Crystal, Space group, System, Functional, Result, experimental value
delafossite CuGaO2, -, -, HSE06, total magnetic moment per atom 0.0 μ_B/atom, -
Ta3W13SnBi, I4mm, -, r²SCAN, average volume per atom 18 Å³/atom, -
NaZn6TlGe8As16, "P1, triclinic", -, r²SCAN, average volume per atom 23 Å³/atom, -
Ag2SnTeSe2, "Cmc21, orthorhombic", -, r2SCAN+rVV10, total magnetic moment per atom 0.0 μ_B/atom, -
ThCN, "C2/m, monoclinic", -, r²SCAN, calculated density 8.38 g/cm3; ΔE vs. competing phases 31 meV/atom; cohesive energy 7.26 eV atom⁻¹, -
K2Nd18Te21 (potassium neodymium telluride), "P-62m, hexagonal", -, r2SCAN+rVV10, highest zone-centre vibrational wavenumber excluding the longitudinal-optical (LO) shift 163 1/cm, -
Co-Ir-Pd compound CoIr2Pd, "R3m, rhombohedral", -, r²SCAN, average volume per atom 14 Å³/atom, -
Cu2Sc2O5 (copper scandium oxide), "Pna21, orthorhombic", (110) surface plane, r2SCAN+U+rVV10, specific surface energy 1.4 J/m2, -
Cs2RbTeF, "Imma, orthorhombic", (130) surface plane, r²SCAN, specific surface energy 0.3 J/m2, -
BiZn2Sb3O12, Cmm2, -, HSE06, theoretical Eg (direct) 1.99 eV; theoretical band gap in the presence of spin-orbit coupling 2.03 eV; calculated density 7.12 g/cm3; ΔE vs. competing phases 45 meV/atom, -
LiHgAl3Si3O12, P63, -, r²SCAN, bulk modulus B 57 GPa, -
Cs2O (cesium oxide), "P-3m1, trigonal", -, HSE06, theoretical Eg (direct) 2.69 eV; theoretical band gap in the presence of spin-orbit coupling 2.09 eV, "Cs2O (R-3m): smallest direct gap 2.2 eV (powder, 4.2 K, optical absorption), band gap 2.0 eV"
AcSnGe (actinium tin germanide), "Cmcm, orthorhombic", (131) surface plane, r²SCAN, specific surface energy 0.7 J/m2, -
LaIrIn, P-62m, -, r²SCAN, formation energy per atom -0.8 eV atom⁻¹, -
Co-Ni-Os-Pt compound Co4Ni16OsPt19, "I4, tetragonal", -, r²SCAN, average volume per atom 13 Å³/atom, -
TlBi4V5W4O32, "P1, triclinic", -, r2SCAN+rVV10, formation energy per atom -2.1 eV atom⁻¹, -
CsSbF6, R-3, -, r²SCAN, average volume per atom 18 Å³/atom, volume 18.62 Å³/atom (diffraction)
DyOCl, R-3m, -, r²SCAN, calculated density 5.97 g/cm3; ΔE vs. competing phases -109 meV/atom, -
chalcopyrite In0.5Ga0.5Sb, -, -, HSE06+D3, theoretical Eg (direct) 0.83 eV; theoretical band gap in the presence of spin-orbit coupling 0.58 eV; calculated density 5.86 g/cm3; ΔE vs. competing phases 6 meV/atom, "In0.5Ga0.5Sb (alloy, F-43m): band gap 0.34 eV"
YCuOBr2, Cmme, -, r²SCAN, calculated density 4.75 g/cm3; cohesive energy 4.76 eV atom⁻¹, -
Pd-Al compound Pd7Al, "Fm-3m, cubic", (111) surface plane, r²SCAN, specific surface energy 1.5 J/m2, -
Cs3InO3 (cesium indium oxide), "Cmce, orthorhombic", -, HSE06, total magnetic moment per atom 0.0 μ_B/atom, -
CaIrO3, P21/c, -, r²SCAN, calculated density 7.84 g/cm3; ΔE vs. competing phases 123 meV/atom; cohesive energy 5.32 eV atom⁻¹; electronic density of states at the Fermi level N(EF) 0.20 per eV per atom, -
BiPd2Te3, Cm, -, vdW-DF-cx, calculated density 9.01 g/cm3; ΔE vs. competing phases 14 meV/atom; electronic density of states at the Fermi level N(EF) 0.39 per eV per atom, -